Q: What does RPBE give for SrZn₂Ge₂ (space group No. 139) (with the lattice vectors of SrNi₂Ge₂)?
A: The calculated band-gap energy is 0.0 eV.
In experiments on unstrained SrZn2Ge2 (I4/mmm), the band gap is 0 eV (metallic, no gap).

Task: estimate the WC result for Li₂CN₂ (space group No. 139) (under +3.6% shear between [100] and [001]).
Answer: calculated band-gap energy 3.8 eV

Q: What does mBJ give for Ca₂PI (space group No. 166)?
A: The calculated band-gap energy is 2.2 eV.

Q: What does GW (G0W0@PBE) give for MgZnSSe (space group No. 156) (pressurized to 6 GPa)?
A: The calculated band-gap energy is 3.4 eV.

Q: What does SCAN give for α-quartz SiO₂ (space group No. 154)?
A: The calculated band-gap energy is 6.5 eV.
In the lab, it shows a band gap of 9.0 eV (quartz, approximate).

Task: estimate the rev-vdW-DF2 result for wurtzite CdTe (pressurized to 6 GPa).
Answer: calculated band-gap energy 0.9 eV
Experimentally, CdTe (P63mc) has a band gap of 1.47 eV (film, UV-Vis absorption).

Q: What does PBE+D3 give for Na2O (space group Fm-3m) (at 10 GPa)?
A: The calculated band-gap energy is 2.8 eV.

Task: estimate the DFT (r2SCAN) result for white tin (Sn) (pressurized to 4.5 GPa).
Answer: calculated band-gap energy 0.0 eV
In the lab, Sn (I41/amd) at ambient pressure shows a band gap of 0 eV (a metal, no gap).

Task: estimate the PBEsol+SOC result for Ca₃SiN (space group No. 221).
Answer: calculated band-gap energy 0.0 eV

Task: estimate the DFT (r2SCAN) result for rock-salt ScAs (+1% biaxial strain parallel to (001)).
Answer: calculated band-gap energy 0.0 eV
In the lab, unstrained ScAs (Fm-3m) shows a band gap of 0 eV (metallic, no gap).

Task: estimate the PBE0@PBE result for InGa₂N₃ (space group No. 119).
Answer: calculated band-gap energy 2.4 eV

Task: estimate the BLYP result for CdZnSSe (space group No. 156).
Answer: calculated band-gap energy 1.0 eV
When Cd0.5Zn0.5S0.5Se0.5 (wurtzite, P63mc) is measured, the band gap is 2.43 eV (film, 300 K, optical transmission).

Q: What does GW (G0W0@PBE) give for zinc-blende AlP (space group No. 216)?
A: The calculated band-gap energy is 2.2 eV.
Experimentally, it has a band gap of 2.45 eV (300 K).

Q: What does DFT (r2SCAN) give for argutite (GeO₂) (-0.5% biaxial strain parallel to (001))?
A: The calculated band-gap energy is 2.3 eV.
Experiment gives unstrained GeO2 (rutile, P42/mnm) a band gap of 4.68 eV (10 K, optical absorption).

Task: estimate the DFT (PBEsol) result for 2H-CuGaO₂ (space group No. 194).
Answer: calculated band-gap energy 1.0 eV
Measurements on CuGaO2 (phase not stated) find an optical gap of 3.6 eV (direct absorption edge, at F and L points).

Task: estimate the DFT (PBE) result for alpha-Zr₂N₂S.
Answer: calculated band-gap energy 0.6 eV
Experimentally, Zr2N2S (P63/mmc) has an optical gap of 2.9 eV (film, nanostructure, 99 nm, ellipsometry).

Task: estimate the DFT (PBE) result for rhombohedral GeTe (pressurized to 1 GPa).
Answer: calculated band-gap energy 0.6 eV
In experiments on GeTe (R3m) at ambient pressure, the optical gap is 0.8 eV (crystalline, approximate absorption edge, probably Burstein-shifted above the true gap).

Task: estimate the DFT (PBEsol) result for HfZrCO (space group P4/mmm).
Answer: calculated band-gap energy 0.0 eV

Q: What does DFT (PBE) give for TaNbC (space group P-3m1) (2 + 2 superlattice)?
A: The calculated band-gap energy is 0.0 eV.

Q: What does DFT (PBEsol) give for hexagonal ReB₂ (pressurized to 16 GPa)?
A: The calculated band-gap energy is 0.0 eV.

Q: What does DFT (PBEsol) give for CuRu₃ (space group No. 187)?
A: The calculated band-gap energy is 0.0 eV.

Q: What does PBE0@PBE give for B3 BeTe (pressurized to 6 GPa)?
A: The calculated band-gap energy is 3.0 eV.
Measurements on BeTe (zinc blende, F-43m) at ambient pressure find a band gap of 2.8 eV (300 K, indirect, optical reflection).

Task: estimate the DFT (PBE) result for L12 Pt₃In (space group No. 221) (-0.5% biaxial strain parallel to (001)).
Answer: calculated band-gap energy 0.0 eV
In experiments on unstrained Pt3In (Cu3Au type, Pm-3m), the band gap is 0 eV (a metal, no gap).

Task: estimate the DFT (LDA) result for TiTa₂NbC₄ (space group No. 119).
Answer: calculated band-gap energy 0.0 eV